Simulation summary

Crystal & Symmetry & Case & Method & Remark & Result & measured \\
\hline
cubic Na3CaLuSe4 & P-43m, #215 & - & PBE & - & mean atomic volume 30.7 A^3/atom & - \\
orthorhombic NaAuO & Cmme, #67 & - & revPBE & doubtful & direction-averaged hole mass mh (harmonic mean) 1.738 mₑ & - \\
rhombohedral ZnSnO3 (zinc tin trioxide) & R32, #155 & - & PBEsol & - & mean atomic volume 11.4 A^3/atom & - \\
Mo3GeSi5 & Cm & - & PET-OMat-S (machine-learned potential) & - & B0 194 GPa & - \\
BaSrTiHfO6 & I-4 & -1% biaxial strain in the (110) plane & HSE06 & - & calculated direct band gap 4.145 eV & - \\
hcp copper & P6_3/mmc, #194 & under biaxial strain of +2% in the (11-20) plane & WC & - & calculated bandgap 0.00 eV & unstrained Cu (Fm-3m): band gap = 0 eV (a metal, no gap) \\
hexagonal Ga2TaNbN4 & P-6m2, #187 & - & PET-OMat-S (machine-learned potential) & - & mean atomic volume 10.3 A^3/atom & - \\
fct iron platinum & - & under biaxial strain of +0.8% in the (001) plane & PBE & - & calculated bandgap 0.00 eV & - \\
tetragonal CsLiCoF4 & P4/mmm, #123 & - & PET-OMat-S (machine-learned potential) & not the ground state & frequency of the lowest Γ-point optical mode (negative values denote imaginary frequencies) -64.29 1/cm & - \\
trigonal TiSnS4 & P3m1, #156 & under an applied pressure of 1.5 GPa & PBE+D3(BJ) & doubtful: the gap is so narrow that the bands may be inverted & direction-averaged hole mass mh (harmonic mean) 0.608 mₑ & - \\
TlSe-type InGaSe2 & - & under biaxial strain of +0.75% in the (110) plane & PET-OMat-S (machine-learned potential) & - & strain-induced change in total energy 0.572 meV atom⁻¹; direction-averaged in-plane stress σip (positive for tension) 0.437 GPa & - \\
trigonal W2SSeTe2 & P3m1, #156 & under biaxial strain of -3% in the (0001) plane & SevenNet-0+D3(BJ) (machine-learned potential) & - & strain-induced change in total energy 18.93 meV atom⁻¹; direction-averaged in-plane stress σip (positive for tension) -4.913 GPa & - \\
monoclinic Mg2CdZnO4 & Pm, #6 & - & PBE & - & effective mass of electrons 0.25 mₑ & - \\
orthorhombic InAlBi2 & Amm2, #38 & - & r2SCAN & - & frequency of the lowest Γ-point optical mode (negative values denote imaginary frequencies) 35.26 1/cm & - \\
Pb3S2Se & P-3m1 & - & AM05 & without LO-TO splitting & maximum zone-center phonon frequency (no LO-TO splitting) 228 1/cm & - \\
rutile-type tungsten(IV) oxide & - & under biaxial strain of -3% in the (110) plane & optB88-vdW & - & density of states within about 0.2 eV of the Fermi energy 0.212 states/eV per atom & - \\
rhombohedral ScCuO2 & - & - & PBE0 & - & calculated bandgap 4.39 eV & optical gap = 3.88 eV (3-layer polytype, powder, UV-vis absorption spectra) \\
B2 YZn & - & - & r2SCAN & - & mean atomic volume 22.7 A^3/atom & volume = 22.90 Å³/atom (diffraction) \\
tetragonal Cs2BrI & P4/mmm, #123 & - & GW (G0W0@PBE) & - & calculated bandgap 5.51 eV & - \\
anatase titanium(IV) oxide & I4_1/amd, #141 & - & WC & - & calculated direct band gap 2.401 eV & smallest direct gap = 3.5 eV (anatase) \\
trigonal ZrMoN2 & P-3m1, #164 & - & PBEsol & - & mean atomic volume 10.9 A^3/atom & - \\
monoclinic Ga2AlSb3 & Cc, #9 & - & RPBE & doubtful: it includes the strain energy of another functional's geometry & configurational energy (Imm2 ordering taken as zero) 0.006 meV atom⁻¹ & - \\
monoclinic TiSnSe4 & P2/m, #10 & - & LDA & - & density of states within about 0.2 eV of the Fermi energy 0.297 states/eV per atom & - \\
tetragonal Ba2GeMoO6 & P4/mmm, #123 & - & PBE & - & calculated bandgap 0.00 eV & - \\